Relaxed structures from a DFT study of K on Ga's site in GaSb (F-43m)

They can include metastable forms and reference structures, such as a clean host or a free molecule. Learned potentials proposed many of the starting structures, and made any amorphous part.

A periodic cell (Ga63KSb64), relaxed in r2SCAN+rVV10:
128
Lattice="-12.2093 0 12.2093 0 12.2093 12.2093 -12.2093 12.2093 0" pbc="T T T"
Ga -9.182 6.205 3.03
Ga -6.158 3.096 3.08
Ga -12.293 9.196 3.128
Ga -3.274 0.193 3.265
Sb -4.599 4.604 4.59
Sb -7.639 7.678 4.582
Sb -10.69 10.723 4.572
Sb -13.744 13.808 4.631
Ga -0.037 5.98 6.011
Ga -9.172 3.128 6.073
Ga -3.092 3.092 6.149
Ga -6.119 6.138 6.109
Ga -15.258 9.151 6.122
Ga -9.186 9.186 6.107
Ga -12.236 12.213 6.11
Ga -6.108 12.195 6.103
Ga -9.158 15.241 6.09
Ga -6.176 0.016 6.166
Ga -12.221 6.072 6.151
Sb -7.644 4.615 7.636
Sb -10.694 7.635 7.633
Sb -4.591 7.674 7.632
Sb -13.746 10.687 7.645
Sb -7.646 10.691 7.64
Sb -10.699 13.742 7.632
Sb -16.82 13.741 7.659
Sb -13.766 16.813 7.67
Ga -9.128 0.328 9.12
Ga -6.1 15.242 9.148
Ga -9.147 18.291 9.142
Ga -6.083 3.127 9.164
Ga -9.183 6.114 9.176
Ga -3.038 6.203 9.176
Ga -18.288 9.114 9.182
Ga -12.221 9.151 9.166
Ga -6.114 9.184 9.178
Ga -15.275 12.215 9.166
Ga -9.173 12.22 9.162
Ga -12.221 15.271 9.161
Sb -10.695 4.562 10.69
Sb -13.741 7.62 10.691
Sb -7.637 7.631 10.688
Sb -16.79 10.682 10.69
Sb -10.69 10.681 10.685
Sb -4.581 10.722 10.682
Sb -13.741 13.74 10.688
Sb -7.643 13.741 10.688
Sb -16.757 16.846 10.688
Sb -10.696 16.802 10.685
Sb -13.707 19.949 10.713
Sb -19.798 13.856 10.752
K -12.029 23.034 12.011
Ga -12.226 6.077 12.217
Ga -6.157 6.068 12.216
Ga -21.19 9.091 12.158
Ga -15.264 9.148 12.211
Ga -9.173 9.147 12.213
Ga -18.317 12.211 12.207
Ga -12.216 12.205 12.211
Ga -6.122 12.213 12.224
Ga -15.26 15.281 12.206
Ga -9.171 15.273 12.21
Ga -6.017 18.195 12.237
Ga -12.212 18.349 12.203
Ga -3.138 9.191 12.282
Ga -21.479 15.227 12.312
Sb -23.056 13.541 13.575
Sb -13.752 4.55 13.743
Sb -16.794 7.622 13.735
Sb -10.7 7.618 13.734
Sb -19.859 10.724 13.748
Sb -13.742 10.681 13.737
Sb -7.655 10.687 13.738
Sb -16.788 13.748 13.727
Sb -10.692 13.74 13.734
Sb -4.642 13.807 13.735
Sb -19.881 16.762 13.748
Sb -13.736 16.812 13.728
Sb -16.843 19.791 13.741
Sb -10.725 19.949 13.699
Sb -7.679 16.817 13.754
Sb -14.176 22.817 14.163
Ga -6.133 9.149 15.249
Ga -18.318 9.177 15.243
Ga -21.433 12.315 15.218
Ga -24.38 15.165 15.155
Ga -15.262 6.105 15.258
Ga -9.181 6.091 15.264
Ga -12.217 9.147 15.258
Ga -15.262 12.223 15.254
Ga -9.173 12.215 15.269
Ga -18.326 15.258 15.264
Ga -12.212 15.281 15.252
Ga -15.275 18.313 15.269
Sb -22.904 16.698 16.722
Sb -10.696 16.849 16.748
Sb -13.74 7.623 16.791
Sb -16.783 10.687 16.777
Sb -10.695 10.68 16.785
Sb -19.834 13.718 16.786
Sb -13.734 13.748 16.78
Sb -7.666 13.744 16.81
Sb -16.792 16.777 16.786
Sb -19.846 19.818 16.778
Sb -13.747 19.793 16.834
Sb -16.892 22.858 16.882
Ga -9.189 9.111 18.281
Ga -15.252 9.175 18.313
Ga -12.213 12.211 18.309
Ga -15.27 15.258 18.32
Ga -18.319 18.299 18.312
Sb -22.905 19.689 19.716
Sb -13.755 10.725 19.849
Sb -16.791 13.718 19.83
Sb -10.758 13.858 19.79
Sb -19.841 16.761 19.83
Sb -16.788 19.821 19.836
Sb -13.757 16.765 19.872
Sb -19.921 22.817 19.912
Ga -12.164 9.091 21.177
Ga -15.224 12.313 21.428
Ga -15.273 18.303 21.382
Ga -12.317 15.232 21.468
Sb -22.117 22.407 22.109
Sb -16.732 16.701 22.892
Sb -19.724 19.694 22.899
Sb -13.583 13.549 23.045
Ga -15.167 15.168 24.371

A periodic cell (Ga63KSb64, charge -1, net moment 1 μB), relaxed in r2SCAN+rVV10:
128
Lattice="-12.2093 0 12.2093 0 12.2093 12.2093 -12.2093 12.2093 0" pbc="T T T"
Ga -6.104 3.074 3.046
Ga -9.162 6.169 3.029
Ga -3.074 0.162 3.081
Ga -12.221 9.042 3.21
Sb -4.571 4.598 4.573
Sb -7.623 7.661 4.574
Sb -10.671 10.708 4.558
Sb -13.681 13.803 4.584
Ga -6.088 0.011 6.094
Ga -9.14 3.085 6.07
Ga -3.041 3.079 6.107
Ga -6.098 6.126 6.101
Ga -9.174 9.168 6.101
Ga -12.215 12.203 6.099
Ga -6.106 12.197 6.11
Sb -7.619 4.595 7.623
Sb -10.683 7.618 7.631
Sb -4.572 7.662 7.627
Sb -13.733 10.675 7.63
Sb -7.636 10.676 7.639
Sb -16.774 13.743 7.619
Sb -10.687 13.735 7.629
Sb -13.734 16.814 7.645
Ga -8.965 0.114 8.973
Ga -6.063 3.088 9.143
Ga -15.259 12.207 9.148
Ga -9.161 6.101 9.163
Ga -3.025 6.174 9.167
Ga -18.295 9.135 9.167
Ga -12.209 9.147 9.157
Ga -6.099 9.169 9.176
Ga -9.159 12.213 9.16
Ga -12.209 15.268 9.158
Sb -10.674 4.551 10.679
Sb -13.729 7.619 10.684
Sb -7.629 7.617 10.685
Sb -16.782 10.683 10.683
Sb -10.681 10.677 10.682
Sb -4.557 10.709 10.674
Sb -13.735 13.734 10.681
Sb -7.628 13.735 10.689
Sb -19.802 13.788 10.674
Sb -16.755 16.816 10.672
Sb -10.68 16.797 10.683
Sb -13.682 19.918 10.684
Ga -18.276 6.071 12.206
Ga -12.204 6.079 12.206
Ga -3.201 9.05 12.221
Ga -9.155 9.147 12.21
Ga -15.256 9.151 12.205
Ga -18.318 12.212 12.197
Ga -12.207 12.207 12.209
Ga -6.096 12.204 12.217
Ga -21.463 15.162 12.249
Ga -15.258 15.268 12.208
Ga -9.156 15.267 12.212
Ga -18.415 18.192 12.197
Ga -12.209 18.331 12.211
K -12.495 23.138 12.543
Sb -23.047 13.573 13.596
Sb -13.731 4.557 13.733
Sb -16.787 7.631 13.734
Sb -10.682 7.619 13.731
Sb -19.857 10.709 13.73
Sb -13.732 10.68 13.735
Sb -7.628 10.676 13.734
Sb -16.785 13.735 13.729
Sb -10.679 13.734 13.738
Sb -4.578 13.799 13.687
Sb -19.909 16.69 13.735
Sb -13.733 16.795 13.737
Sb -7.64 16.809 13.738
Sb -16.914 19.696 13.725
Sb -10.682 19.913 13.688
Sb -14.551 22.201 14.553
Ga -15.243 6.109 15.246
Ga -18.316 9.183 15.239
Ga -21.413 12.304 15.198
Ga -24.319 15.233 15.181
Ga -12.201 9.151 15.26
Ga -15.255 12.216 15.259
Ga -9.146 12.207 15.262
Ga -18.326 15.237 15.273
Ga -12.205 15.268 15.262
Ga -21.361 18.296 15.251
Ga -15.279 18.293 15.28
Ga -18.32 21.344 15.26
Sb -13.731 7.632 16.79
Sb -16.782 10.685 16.783
Sb -10.679 10.684 16.786
Sb -19.843 13.71 16.797
Sb -13.727 13.735 16.789
Sb -7.617 13.74 16.781
Sb -22.883 16.771 16.769
Sb -16.793 16.756 16.798
Sb -10.667 16.815 16.76
Sb -19.84 19.819 16.784
Sb -16.791 22.889 16.794
Sb -13.724 19.689 16.92
Ga -9.161 9.138 18.3
Ga -15.238 9.184 18.318
Ga -12.193 12.214 18.321
Ga -15.268 15.237 18.332
Ga -21.362 15.255 18.307
Ga -24.411 18.288 18.284
Ga -18.311 18.299 18.317
Ga -15.259 21.341 18.323
Ga -12.194 18.187 18.422
Sb -16.793 13.71 19.847
Sb -10.669 13.784 19.81
Sb -19.837 16.771 19.84
Sb -22.89 19.8 19.809
Sb -16.778 19.816 19.848
Sb -19.766 22.847 19.772
Sb -13.727 10.709 19.857
Sb -13.729 16.683 19.919
Ga -24.312 21.422 21.32
Ga -15.196 12.301 21.415
Ga -18.304 15.254 21.366
Ga -21.354 18.31 21.357
Ga -15.246 18.289 21.368
Ga -12.245 15.153 21.475
Sb -22.6 22.935 22.604
Sb -16.76 16.761 22.89
Sb -19.802 19.794 22.895
Sb -13.587 13.551 23.055
Ga -15.168 15.218 24.323
Ga -21.317 21.417 24.314

A periodic cell (Ga63KSb64, charge -2), relaxed in r2SCAN+rVV10:
128
Lattice="-12.2093 0 12.2093 0 12.2093 12.2093 -12.2093 12.2093 0" pbc="T T T"
Ga -6.089 3.051 3.042
Ga -9.166 6.136 3.032
Ga -3.086 0.026 3.079
Sb -10.688 10.698 4.539
Sb -13.714 13.764 4.547
Sb -4.576 4.595 4.576
Sb -7.631 7.652 4.57
Ga -3.044 3.048 6.088
Ga -9.153 3.065 6.091
Ga -6.103 6.124 6.103
Ga -9.182 9.169 6.087
Ga -12.231 12.196 6.077
Ga -6.115 12.208 6.111
Ga -9.163 15.249 6.09
Ga -12.21 18.299 6.095
Ga -6.154 0.005 6.152
Sb -7.63 4.595 7.629
Sb -10.691 7.625 7.628
Sb -4.57 7.653 7.631
Sb -13.75 10.672 7.616
Sb -7.639 10.667 7.636
Sb -16.794 13.744 7.622
Sb -10.698 13.722 7.616
Sb -13.747 16.79 7.634
Ga -12.217 9.156 9.149
Ga -15.265 12.207 9.141
Ga -12.209 15.257 9.149
Ga -6.091 3.067 9.153
Ga -9.167 6.111 9.164
Ga -3.032 6.139 9.168
Ga -6.091 9.17 9.178
Ga -9.158 12.214 9.152
Ga -6.095 15.252 9.16
Sb -10.682 4.567 10.681
Sb -13.732 7.628 10.683
Sb -7.632 7.629 10.689
Sb -16.79 10.691 10.678
Sb -10.682 10.683 10.679
Sb -4.545 10.7 10.688
Sb -13.739 13.734 10.678
Sb -7.623 13.725 10.692
Sb -19.841 13.754 10.666
Sb -16.782 16.801 10.678
Sb -10.684 16.785 10.682
Sb -13.682 19.886 10.661
Ga -6.224 5.975 12.2
Ga -12.215 6.086 12.213
Ga -15.263 9.159 12.201
Ga -9.156 9.156 12.216
Ga -18.335 12.21 12.201
Ga -12.208 12.21 12.207
Ga -6.087 12.198 12.226
Ga -21.464 15.164 12.234
Ga -15.263 15.264 12.208
Ga -9.152 15.259 12.208
Ga -12.211 18.32 12.21
Ga -6.093 18.3 12.208
Ga -15.374 21.226 12.206
K -12.796 23.391 12.698
Sb -23.072 13.615 13.577
Sb -13.74 4.567 13.741
Sb -16.794 7.643 13.735
Sb -10.687 7.627 13.733
Sb -19.88 10.707 13.725
Sb -13.734 10.687 13.735
Sb -7.623 10.674 13.747
Sb -16.794 13.734 13.727
Sb -10.68 13.734 13.738
Sb -4.554 13.764 13.708
Sb -19.928 16.687 13.728
Sb -13.74 16.791 13.738
Sb -7.633 16.791 13.743
Sb -16.924 19.686 13.711
Sb -10.656 19.883 13.677
Sb -14.633 21.985 14.63
Ga -18.33 9.193 15.238
Ga -21.448 12.307 15.178
Ga -24.342 15.229 15.195
Ga -15.249 6.118 15.254
Ga -12.203 9.16 15.266
Ga -15.261 12.219 15.263
Ga -9.145 12.208 15.266
Ga -18.345 15.232 15.269
Ga -12.209 15.265 15.261
Ga -21.379 18.284 15.256
Ga -15.29 18.285 15.286
Ga -12.202 21.244 15.347
Ga -18.306 21.342 15.278
Sb -13.736 7.647 16.801
Sb -16.788 10.691 16.789
Sb -10.68 10.692 16.793
Sb -19.864 13.697 16.783
Sb -13.726 13.736 16.794
Sb -7.622 13.745 16.79
Sb -16.807 16.745 16.8
Sb -22.911 16.776 16.781
Sb -10.676 16.799 16.782
Sb -19.852 19.818 16.774
Sb -13.706 19.699 16.902
Sb -16.857 22.94 16.854
Ga -15.237 9.198 18.339
Ga -12.201 12.213 18.338
Ga -15.275 15.232 18.339
Ga -18.321 18.298 18.317
Ga -21.368 21.343 18.303
Ga -15.278 21.34 18.296
Ga -12.205 18.197 18.414
Sb -10.665 13.756 19.844
Sb -19.845 16.763 19.84
Sb -22.892 19.815 19.817
Sb -16.778 19.822 19.844
Sb -19.832 22.862 19.828
Sb -13.722 10.71 19.889
Sb -16.79 13.698 19.862
Sb -13.736 16.703 19.908
Ga -21.299 24.413 21.302
Ga -15.185 12.312 21.444
Ga -12.238 15.191 21.44
Ga -21.358 18.306 21.357
Ga -15.26 18.29 21.372
Ga -18.302 21.347 21.362
Ga -24.293 21.425 21.365
Sb -22.814 23.011 22.828
Sb -16.784 16.779 22.905
Sb -19.811 19.813 22.887
Sb -13.586 13.65 23.043
Ga -15.202 15.24 24.341
Ga -21.351 21.417 24.297

A periodic cell (Ga26KSb27, charge -2), relaxed in r2SCAN+rVV10 with forces of up to 0.19 eV/Å left:
54
Lattice="9.157 0 -9.157 0 9.157 -9.157 9.157 9.157 0" pbc="T T T"
K 17.922 17.34 -17.496
Sb 10.559 10.692 -16.992
Sb 13.658 13.643 -16.842
Sb 15.901 15.862 -15.886
Ga 12.143 9.313 -15.369
Ga 12.243 15.263 -15.268
Ga 15.238 12.198 -15.247
Sb 10.678 7.679 -13.799
Sb 7.692 10.75 -13.786
Sb 10.697 13.761 -13.769
Sb 13.724 10.661 -13.73
Sb 13.698 16.846 -13.682
Sb 16.812 13.567 -13.576
Ga 12.234 6.189 -12.233
Ga 9.16 9.181 -12.233
Ga 12.23 12.245 -12.232
Ga 15.257 15.246 -12.211
Ga 9.274 15.346 -12.234
Ga 9.165 2.92 -12.058
Ga 15.355 9.317 -12.129
Sb 10.701 4.637 -10.728
Sb 7.631 7.654 -10.704
Sb 13.789 7.685 -10.677
Sb 10.703 10.701 -10.695
Sb 4.617 10.752 -10.741
Sb 13.769 13.731 -10.669
Sb 7.714 13.808 -10.719
Sb 10.693 16.916 -10.69
Sb 16.986 10.536 -10.423
Ga 12.228 15.334 -9.261
Ga 6.195 3.042 -9.215
Ga 9.172 6.135 -9.167
Ga 6.105 9.2 -9.188
Ga 9.176 12.232 -9.16
Ga 12.238 9.183 -9.143
Sb 4.557 7.701 -7.658
Sb 10.718 13.796 -7.673
Sb 7.629 4.638 -7.634
Sb 10.701 7.657 -7.625
Sb 7.643 10.705 -7.636
Sb 13.78 10.734 -7.645
Ga 9.249 3.094 -6.192
Ga 6.11 0.039 -6.075
Ga 3.089 3.118 -6.127
Ga 6.127 6.214 -6.124
Ga 9.186 9.195 -6.093
Ga 9.167 15.096 -5.963
Sb 4.611 4.657 -4.599
Sb 7.65 7.703 -4.55
Sb 10.718 10.746 -4.583
Ga 6.171 3.127 -3.091
Ga 3.048 0.037 -3.043
Ga 3.008 3.03 -0.055
Ga 6.069 6.037 -0.033

A periodic cell (Ga63KSb64, charge -2), relaxed in r2SCAN+rVV10:
128
Lattice="-12.2093 0 12.2093 0 12.2093 12.2093 -12.2093 12.2093 0" pbc="T T T"
Ga -6.088 3.043 3.048
Ga -9.167 6.126 3.04
Ga -15.293 12.226 3.107
Sb -10.688 10.707 4.529
Sb -13.691 13.77 4.538
Sb -4.573 4.594 4.572
Sb -7.628 7.65 4.565
Ga -9.153 3.056 6.1
Ga -3.031 3.051 6.075
Ga -6.098 6.124 6.1
Ga -9.178 9.174 6.075
Ga -12.222 12.2 6.08
Ga -6.108 12.21 6.116
Ga -9.154 15.25 6.095
Ga -18.371 12.209 6.171
Sb -7.624 4.593 7.626
Sb -10.686 7.631 7.621
Sb -4.566 7.652 7.628
Sb -13.744 10.673 7.617
Sb -7.638 10.667 7.633
Sb -16.778 13.743 7.611
Sb -10.689 13.724 7.62
Sb -13.741 16.791 7.63
Ga -6.079 3.061 9.141
Ga -12.212 9.157 9.149
Ga -15.26 12.206 9.141
Ga -12.206 15.258 9.149
Ga -9.161 6.116 9.153
Ga -3.028 6.136 9.164
Ga -6.088 9.17 9.175
Ga -9.151 12.212 9.156
Ga -6.088 15.248 9.164
Sb -10.679 4.576 10.673
Sb -13.73 7.629 10.681
Sb -7.626 7.628 10.684
Sb -16.788 10.691 10.677
Sb -10.679 10.682 10.681
Sb -4.546 10.704 10.681
Sb -13.736 13.735 10.678
Sb -7.615 13.721 10.697
Sb -19.831 13.755 10.657
Sb -16.778 16.8 10.672
Sb -10.683 16.783 10.685
Sb -13.675 19.879 10.652
Ga -12.209 6.091 12.211
Ga -15.261 9.159 12.2
Ga -9.147 9.156 12.214
Ga -18.332 12.211 12.199
Ga -12.206 12.209 12.207
Ga -6.08 12.194 12.234
Ga -21.382 15.245 12.214
Ga -15.261 15.264 12.206
Ga -9.149 15.255 12.208
Ga -18.396 18.216 12.198
Ga -12.21 18.32 12.213
Ga -6.092 18.293 12.214
Ga -15.318 21.277 12.185
K -12.591 23.482 12.985
Sb -22.977 13.74 13.587
Sb -13.738 4.573 13.734
Sb -16.795 7.646 13.733
Sb -10.681 7.63 13.732
Sb -19.887 10.707 13.714
Sb -13.733 10.686 13.734
Sb -16.789 13.733 13.726
Sb -10.677 13.733 13.739
Sb -4.547 13.753 13.726
Sb -19.878 16.734 13.743
Sb -13.737 16.788 13.739
Sb -7.634 16.785 13.75
Sb -16.88 19.72 13.687
Sb -10.667 19.875 13.7
Sb -7.617 10.67 13.752
Sb -14.63 21.981 14.63
Ga -15.25 6.118 15.248
Ga -18.335 9.196 15.233
Ga -21.433 12.321 15.172
Ga -24.328 15.272 15.204
Ga -12.199 9.16 15.264
Ga -15.26 12.217 15.264
Ga -9.143 12.206 15.267
Ga -18.33 15.233 15.274
Ga -12.207 15.26 15.264
Ga -21.365 18.303 15.263
Ga -15.288 18.289 15.279
Ga -18.286 21.34 15.271
Ga -12.216 21.205 15.397
Sb -13.732 7.643 16.794
Sb -16.79 10.69 16.786
Sb -10.678 10.691 16.793
Sb -19.854 13.701 16.788
Sb -13.725 13.734 16.796
Sb -7.621 13.739 16.798
Sb -22.892 16.793 16.794
Sb -16.797 16.751 16.804
Sb -10.678 16.79 16.791
Sb -19.836 19.831 16.779
Sb -13.72 19.671 16.939
Sb -16.861 22.932 16.872
Ga -15.237 9.194 18.328
Ga -12.201 12.209 18.34
Ga -15.267 15.236 18.343
Ga -24.413 18.307 18.309
Ga -18.318 18.297 18.321
Ga -15.283 21.334 18.315
Ga -21.358 21.351 18.305
Ga -12.201 18.174 18.443
Sb -19.838 16.762 19.848
Sb -22.879 19.817 19.814
Sb -13.725 10.703 19.881
Sb -16.778 13.7 19.865
Sb -10.666 13.746 19.854
Sb -13.727 16.676 19.942
Sb -16.779 19.81 19.861
Sb -19.843 22.864 19.857
Ga -24.303 21.409 21.349
Ga -21.331 24.399 21.338
Ga -15.179 12.307 21.447
Ga -21.357 18.304 21.361
Ga -15.256 18.276 21.386
Ga -18.308 21.338 21.376
Ga -12.236 15.148 21.482
Sb -22.879 23.002 22.845
Sb -16.775 16.763 22.921
Sb -19.822 19.81 22.902
Sb -13.567 13.581 23.09
Ga -15.187 15.211 24.349
Ga -21.381 21.417 24.3

A periodic cell (Ga26KSb27, charge -2), relaxed in r2SCAN+rVV10 with forces of up to 0.11 eV/Å left:
54
Lattice="9.157 0 -9.157 0 9.157 -9.157 9.157 9.157 0" pbc="T T T"
Ga 12.171 12.124 -18.233
Ga 15.376 15.334 -18.131
Sb 10.399 10.528 -17.097
Sb 13.733 13.729 -16.807
Sb 16.939 16.831 -16.603
Ga 12.013 9.212 -15.472
Ga 9.248 12.121 -15.326
Ga 15.272 12.238 -15.258
Ga 12.24 15.239 -15.235
Ga 6.187 9.062 -15.117
Sb 13.54 10.705 -13.94
Sb 10.656 13.731 -13.756
Sb 10.747 7.646 -13.718
Sb 7.688 10.716 -13.677
Sb 16.882 13.715 -13.735
Sb 13.794 16.706 -13.67
Ga 15.042 9.164 -12.425
Ga 6.169 6.027 -12.158
Ga 9.21 9.15 -12.179
Ga 12.217 12.247 -12.22
Ga 3.183 9.081 -12.144
Ga 6.219 12.272 -12.116
Ga 9.316 15.338 -12.129
Sb 15.945 11.489 -11.519
Sb 10.722 4.554 -10.674
Sb 7.667 7.623 -10.66
Sb 4.647 10.724 -10.653
Sb 10.731 10.699 -10.651
Sb 13.794 7.63 -10.635
Sb 7.73 13.829 -10.593
Sb 13.712 13.752 -10.608
Sb 10.782 16.897 -10.577
K 17.242 9.13 -10.102
Ga 3.063 6.138 -9.152
Ga 6.074 3.019 -9.086
Ga 9.182 6.068 -9.143
Ga 6.142 9.159 -9.13
Ga 12.251 9.162 -9.117
Ga 9.232 12.237 -9.097
Sb 7.642 4.559 -7.606
Sb 10.706 7.615 -7.612
Sb 4.593 7.652 -7.605
Sb 7.672 10.7 -7.606
Sb 10.778 13.75 -7.566
Sb 13.809 10.598 -7.516
Ga 6.144 6.125 -6.082
Ga 9.198 9.168 -6.075
Ga 3.136 3.025 -6.041
Ga 0.065 6.072 -6.042
Sb 4.65 4.587 -4.525
Sb 7.666 7.647 -4.537
Sb 10.799 10.612 -4.526
Ga 0.079 2.982 -3.047
Ga 3.102 6.11 -3.01

A periodic cell (Ga63KSb64, charge -1, net moment 1 μB), relaxed in r2SCAN+rVV10:
128
Lattice="-12.2093 0 12.2093 0 12.2093 12.2093 -12.2093 12.2093 0" pbc="T T T"
Ga -6.025 6.023 0.002
Ga -9.16 6.15 3.05
Ga -3.117 0.19 3.111
Ga -6.124 3.08 3.056
Ga -12.205 9.115 3.175
Sb -4.581 4.601 4.576
Sb -7.63 7.665 4.581
Sb -10.661 10.736 4.569
Sb -13.696 13.813 4.594
Ga -0.006 6.017 6.023
Ga -9.152 3.08 6.086
Ga -3.064 3.076 6.118
Ga -6.106 6.127 6.105
Ga -9.178 9.176 6.103
Ga -12.221 12.213 6.103
Ga -6.105 12.202 6.105
Ga -12.209 6.024 6.182
Sb -7.634 4.602 7.63
Sb -10.689 7.632 7.633
Sb -4.582 7.665 7.628
Sb -13.741 10.69 7.63
Sb -7.642 10.685 7.639
Sb -16.802 13.74 7.619
Sb -10.691 13.752 7.627
Sb -13.749 16.807 7.639
Ga -9.097 0.191 9.09
Ga -6.092 3.077 9.149
Ga -15.27 12.219 9.15
Ga -9.171 6.109 9.17
Ga -3.053 6.148 9.157
Ga -12.215 9.161 9.158
Ga -6.106 9.176 9.174
Ga -9.161 12.228 9.159
Ga -12.215 15.276 9.159
Sb -10.686 4.562 10.684
Sb -13.734 7.633 10.686
Sb -7.634 7.632 10.688
Sb -16.79 10.69 10.678
Sb -10.682 10.69 10.682
Sb -4.572 10.734 10.659
Sb -13.738 13.743 10.681
Sb -19.826 13.812 10.725
Sb -7.631 13.753 10.69
Sb -16.779 16.807 10.672
Sb -10.683 16.809 10.678
Sb -13.73 19.882 10.69
Ga -6.19 6.014 12.205
Ga -12.212 6.087 12.207
Ga -21.243 9.114 12.214
Ga -3.184 9.107 12.203
Ga -15.261 9.161 12.205
Ga -9.16 9.16 12.214
Ga -18.316 12.213 12.2
Ga -12.21 12.213 12.209
Ga -6.106 12.213 12.217
Ga -15.259 15.276 12.205
Ga -9.165 15.277 12.211
Ga -12.21 18.33 12.209
K -12.225 22.998 12.203
Ga -21.483 15.19 12.284
Sb -23.088 13.541 13.545
Sb -13.734 4.562 13.733
Sb -16.786 7.632 13.731
Sb -10.69 7.63 13.729
Sb -13.737 10.69 13.737
Sb -7.631 10.689 13.739
Sb -10.683 13.743 13.737
Sb -16.791 13.752 13.729
Sb -4.599 13.814 13.69
Sb -19.91 16.731 13.74
Sb -13.741 16.809 13.737
Sb -7.644 16.811 13.741
Sb -16.882 19.748 13.71
Sb -10.692 19.885 13.727
Sb -19.849 10.735 13.759
Sb -14.373 22.403 14.368
Ga -15.249 6.108 15.249
Ga -18.315 9.176 15.243
Ga -21.431 12.339 15.197
Ga -24.344 15.194 15.15
Ga -9.158 6.107 15.261
Ga -12.205 9.159 15.26
Ga -15.26 12.229 15.259
Ga -9.152 12.219 15.267
Ga -18.327 15.265 15.268
Ga -12.207 15.278 15.255
Ga -15.272 18.33 15.271
Ga -18.307 21.362 15.257
Sb -22.888 16.734 16.722
Sb -13.731 7.632 16.785
Sb -16.78 10.686 16.778
Sb -10.681 10.689 16.789
Sb -19.835 13.724 16.793
Sb -7.622 13.742 16.797
Sb -13.73 13.754 16.789
Sb -16.789 16.788 16.788
Sb -10.676 16.811 16.776
Sb -19.842 19.849 16.787
Sb -16.79 22.918 16.786
Sb -13.712 19.756 16.875
Ga -15.244 9.176 18.314
Ga -12.202 12.214 18.313
Ga -21.36 15.265 18.302
Ga -15.271 15.266 18.326
Ga -18.315 18.317 18.314
Ga -21.373 21.361 18.322
Ga -15.26 21.366 18.304
Ga -18.317 24.398 18.313
Sb -13.761 10.736 19.847
Sb -16.793 13.723 19.837
Sb -10.728 13.815 19.819
Sb -19.84 16.788 19.84
Sb -22.92 19.751 19.75
Sb -16.791 19.854 19.837
Sb -19.843 22.917 19.838
Sb -13.742 16.738 19.901
Ga -12.216 9.112 21.239
Ga -15.197 12.339 21.432
Ga -18.303 15.265 21.36
Ga -21.358 18.33 21.356
Ga -15.267 18.319 21.361
Ga -18.325 21.365 21.369
Ga -12.288 15.199 21.473
Sb -22.267 22.414 22.264
Sb -16.725 16.736 22.887
Sb -19.753 19.754 22.916
Sb -13.544 13.549 23.081
Ga -15.152 15.197 24.341

A periodic cell (Ga26KSb27, charge -1, net moment 1 μB), relaxed in r2SCAN+rVV10 with forces of up to 0.10 eV/Å left:
54
Lattice="9.157 0 -9.157 0 9.157 -9.157 9.157 9.157 0" pbc="T T T"
Sb 10.37 10.454 -17.03
Sb 13.537 13.554 -16.803
Sb 15.948 16.111 -15.957
Ga 12.121 9.333 -15.355
Ga 15.237 12.239 -15.225
Ga 9.151 6.06 -15.113
Sb 10.646 13.711 -13.76
Sb 13.783 16.779 -13.796
Sb 10.689 7.712 -13.749
Sb 13.726 10.679 -13.724
Sb 7.661 10.786 -13.714
Sb 16.824 13.627 -13.602
Ga 6.127 6.106 -12.186
Ga 12.214 6.189 -12.195
Ga 9.146 9.192 -12.205
Ga 12.227 12.252 -12.22
Ga 9.162 2.975 -12.071
Ga 15.357 9.338 -12.112
Sb 10.976 16.911 -10.915
Sb 10.699 4.622 -10.681
Sb 7.64 7.663 -10.672
Sb 13.765 7.706 -10.665
Sb 10.686 10.729 -10.683
Sb 4.634 10.786 -10.689
Sb 13.768 13.743 -10.675
Sb 7.678 13.861 -10.656
Sb 16.992 10.588 -10.431
Ga 12.016 2.891 -9.161
Ga 6.2 3.089 -9.213
Ga 3.129 6.218 -9.232
Ga 6.129 9.215 -9.16
Ga 15.042 5.973 -9.128
Ga 9.166 6.129 -9.14
Ga 12.214 9.199 -9.138
Ga 9.171 12.265 -9.149
K 8.655 16.955 -9
Sb 13.71 10.829 -7.685
Sb 10.675 13.896 -7.694
Sb 7.633 4.637 -7.599
Sb 4.587 7.732 -7.617
Sb 10.69 7.669 -7.619
Sb 7.646 10.75 -7.617
Ga 9.218 3.01 -6.211
Ga 6.099 0.229 -6.137
Ga 3.047 3.219 -6.145
Ga 12.17 6.076 -6.102
Ga 6.143 6.229 -6.091
Ga 9.189 9.221 -6.094
Sb 4.598 4.693 -4.585
Sb 10.712 10.805 -4.617
Sb 7.663 7.735 -4.534
Ga 3.224 0.183 -3.213
Ga 9.273 6.209 -3.071
Ga 6.143 3.193 -3.046
